DFT results

KRbIn2As2O (Cm), +0.75% shear strain between [010] and [100] by PBEsol -> calculated smallest direct gap 0.765 eV
SrYAgTe₃ (Cmcm, orthorhombic) by PBEsol -> calculated smallest direct gap 0.921 eV
hexagonal InGaO₃ (P6₃/mmc, hexagonal) by HSE06 -> calculated smallest direct gap 3.474 eV [expt.: InGaO3 (β-Ga2O3 type, C2/m): band gap = 3.3 eV (approximate)]
B1 AlN, -1% biaxial strain in the (110) plane by GW (G0W0 from LDA) -> calculated smallest direct gap 7.600 eV [expt.: AlN (F-43m): smallest direct gap = 5.93 eV (film, spectroscopic ellipsometry)]
AlBP₂ (P3m1, trigonal), -2% uniaxial strain along [11-20] by SCAN0 -> calculated smallest direct gap 2.950 eV
Na3In3SeS5 (P31m), at 1.5 GPa by evGW0@r²SCAN -> calculated smallest direct gap 3.396 eV
Al₅AsSb₄ (R3m, rhombohedral), at 6 GPa by optB88-vdW -> calculated smallest direct gap 0.738 eV
AlInGa2As3Sb (Amm2), +1.5% biaxial strain in the (001) plane by HSE06 -> calculated smallest direct gap 0.329 eV, energy relative to the unstrained cell 3.669 meV/atom, mean in-plane stress, positive in tension 1.495 GPa
B5P2As2Sb (R3m) by LDA -> calculated smallest direct gap 1.887 eV
CsHS (P21/m), +1% biaxial strain in the (010) plane by DD-RSH-CAM -> calculated smallest direct gap 6.013 eV
ZnCd₂HgS₄ (P4̄2m, tetragonal) by r²SCANh -> calculated smallest direct gap 1.762 eV
BaTeI (Immm, orthorhombic) by PBEsol+D3 -> calculated smallest direct gap 1.086 eV
BaMgOPo (P6₃mc, hexagonal), +2% biaxial strain in the (0001) plane by HSE06 -> calculated smallest direct gap 2.600 eV, energy relative to the unstrained cell 5.800 meV/atom, mean in-plane stress, positive in tension 1.602 GPa
cristobalite-type BAsO4 (I-4), +2.4% biaxial strain in the (110) plane, other dimensions held by rSCAN -> calculated smallest direct gap 5.577 eV
Cd₂HgZnSe₃S (Pmm2, orthorhombic), +1.2% biaxial strain in the (001) plane by HSE06 -> calculated smallest direct gap 1.156 eV, energy relative to the unstrained cell 1.239 meV/atom, mean in-plane stress, positive in tension 0.617 GPa
Cd2SnO4 (Pbam), +2.25% uniaxial strain along [001], other dimensions held by GW (G0W0 from HSE06) -> calculated smallest direct gap 2.077 eV
SrAc₂S₂H₄ (I4/mmm, tetragonal) by r2SCAN -> calculated smallest direct gap 2.387 eV
HfZrGe₂O₈ (Cm, monoclinic), at 20 GPa by optB88-vdW -> calculated smallest direct gap 4.316 eV
RbScO2 (I-42d) by r2SCAN -> calculated smallest direct gap 4.181 eV
LiCuGa₂Se₄ (I4̄2m, tetragonal) by sX-LDA -> calculated smallest direct gap 1.694 eV, hole mass (harmonic mean over directions) 0.424 m_e
BaTiF₆ (Fm3̄m, cubic) by HSE06 -> calculated smallest direct gap 7.187 eV
B4N2AsP (Pm), at 3 GPa by HSE06 (remark: doubtful) -> calculated smallest direct gap 1.048 eV
BeCd₂ZnTe₄ (R3m, rhombohedral) by HSE06 -> calculated smallest direct gap 1.917 eV
Cu₂CaSiS₃Se (Cm, monoclinic) by QSGW -> calculated smallest direct gap 3.490 eV